DFT results

With r2SCAN meta-GGA, we obtain for L12 TiPt3 (space group Pm-3m) (-2.4% (001) biaxial strain) a V/N of 14.8 Å³/atom. Experimentally, unstrained TiPt3 (Pm-3m) has a volume of 14.80 Å³/atom (diffraction).
With AM05, we obtain for Sr2ZrSnO6 (space group P4/m) (+2% (001) biaxial strain) a calculated minimum direct energy gap of 3.633 eV.
Calculations on InScO3 (space group P3m1) with PBE0 yield a calculated minimum direct energy gap of 4.092 eV.
Calculations on CoAl (space group R-3m) (collinear AFM, moments changing sign from one (0001) plane to the next) with DFT (PBE) (remark: doubtful: it includes the strain energy of another functional's geometry) yield an energy relative to the ferromagnetically initialized state of -8.47 meV per Co atom.